Simulation summary

## BiTeCl (space group P6₃mc), r2SCAN+rVV10 optimized structure
QSGW with the vertex results
calculated band-gap energy: 2.12 eV
lab value: band gap = 0.77 eV (an absorption edge that doping may raise slightly, at 5 K, by infrared transmission, on thin flakes)

## orthorhombic CsPbBr₃
BEEF-vdW results
elastic stiffness coefficient c33: 19.4 GPa
elastic stiffness coefficient c44: 5.5 GPa
elastic stiffness coefficient c66: 6.3 GPa

## cubic SrTiO₃
r2SCANh results
bulk modulus B: 196 GPa
lab value: bulk modulus = 174.2 GPa (cubic perovskite, calculated from measured elastic constants)

## zinc blende AlN
PBE results
unit-cell edge length a: 4.403 Å
lab value: a = 4.38 Å (zincblende, metastable polytype)

## rock-salt BaTe (space group Fm-3m)
PBE results
unit-cell edge length a: 7.065 Å
lab value: a = 6.99 Å (rock-salt, 298 K)

## NaAsSe₂ (space group Pbca)
PBE results
formation energy per atom: -0.55 eV per atom

## Fe2Mo3O8 (space group P63mc)
r2SCAN+D4 results
mean atomic volume: 10.9 Å3/atom
lab value: volume = 11.20 Å³/atom (diffraction)

## LaVI₅O₁₆ (space group P2₁/c)
B3LYP results
magnetic moment per atom: 0.04 μ_B/atom

## orthorhombic Bi₂S₃
LAK results
remark: from a calculation that gave no moduli
elastic stiffness coefficient c11: 26.1 GPa
elastic stiffness coefficient c12: 14.2 GPa
elastic stiffness coefficient c13: 13.6 GPa
elastic stiffness coefficient c33: 43.2 GPa
elastic stiffness coefficient c44: 26.3 GPa
elastic stiffness coefficient c66: -1.8 GPa

## GdAl2 (space group Fd-3m)
PBE0 results
rigidity modulus μ of the isotropic aggregate: 67.9 GPa
polycrystalline elastic modulus E: 160 GPa
isotropic transverse contraction ratio: 0.177
elastic stiffness coefficient c11: 183 GPa
elastic stiffness coefficient c12: 32.3 GPa
elastic stiffness coefficient c13: 32.3 GPa
lab value: C11 = 161 GPa, C12 = 34.92 GPa (4 K, measured elastic constants)

## CuSO₄ (space group Pnma)
PBE+D3 results
calculated lowest direct bandgap: 0.58 eV

## monazite EuPO₄
r2SCAN+rVV10 results
cohesive energy per atom: 5.93 eV per atom

## A-type Pr2O3 (space group P-3m1)
HSEsol results
remark: 4f levels left out
calculated lowest direct bandgap: 5.45 eV

## alpha-Li₃BO₃
HSE06+D3 results
formation energy per atom: -2.42 eV per atom

## L12 LuPt3 (space group Pm-3m)
vdW-DF2 results
mean atomic volume: 18.8 Å3/atom
lab value: volume = 16.33 Å³/atom (diffraction)

## otavite (CdCO₃)
PET-MAD (a learned potential that was trained on r2SCAN), at its own relaxed structure and not DFT's results
mean atomic volume: 11.5 Å3/atom
lab value: volume = 11.39 Å³/atom (diffraction)